DFT results

Calculations on K2AgSb (Cmcm) (-2.25% uniaxial strain along [100]) with r²SCAN yield a mean atomic volume of 34 Å³ per atom. When unstrained K2AgSb (C2221) is measured, the volume is 33.97 Å³/atom (diffraction). With LDA, we obtain for KNaRbIrH6 (F-43m, #216) a calculated VBM–CBM gap of 3.6 eV.